Computed values

r2SCAN+SOC predicts that Ta₅TiC₃ [R3] has a V/N of 13.7 Å³ per atom.
DFT (PBEsol) predicts that Ti4Ta4SiGe3 [Amm2] (-1.2% biaxial strain in the (100) plane) has a V/N of 16.3 Å³ per atom.
WC predicts that wurtzite aluminum nitride has a V/N of 10.6 Å³ per atom. When AlN (P63mc) is measured, the volume is 10.43 Å³/atom (diffraction).
hybrid DFT (HSE06) predicts that LiTa₂ [P2₁/m] (pressure: 15 GPa) has a V/N of 15.4 Å³ per atom.
DFT (PBEsol) predicts that B₃NP₂ [Imm2] (+2.4% [001] uniaxial strain) has a V/N of 9.7 Å³ per atom.
PET-MAD-S 1.6 (machine-learned potential) gives AlCd [P-6m2] (3 + 3 superlattice) a V/N of 19.3 Å³ per atom.
SevenNet-l3i5 (machine-learned potential) gives KRbAs₂F₈ [C2] a V/N of 19.3 Å³ per atom.
SevenNet-l3i5 (machine-learned potential) gives sperrylite (platinum diarsenide) a V/N of 18.6 Å³ per atom. When PtAs2 (Pa-3) is measured, the volume is 17.70 Å³/atom (diffraction).
PET-OMat-S (machine-learned potential) gives TlGeSbCl₆ [P312] a V/N of 33.4 Å³ per atom.
revPBE0 gives AlNbO₄ (aluminum niobate) [Pnc2] a V/N of 10.1 Å³ per atom.
DFT (r2SCAN) predicts that Ga₄YBN₆ [P3m1] has a V/N of 11.5 Å³ per atom.
PET-OMAD-S (machine-learned potential) gives CdMgRb₂As₂ [P-4m2] a V/N of 28.2 Å³ per atom.
DFT (PBEsol) predicts that Pb₂Ge₃C [Imm2] has a V/N of 23.5 Å³ per atom.
MS-PBEl gives Zr₃MgAs [Pm-3m] a V/N of 25.4 Å³ per atom.
DFT (r2SCAN) gives ScAl5N6 [P3m1] (-3% biaxial strain in the (0001) plane) a V/N of 10.6 Å³ per atom.
PET-OMat-S (machine-learned potential) predicts that In2PbI6 [R3] has a V/N of 45.4 Å³ per atom.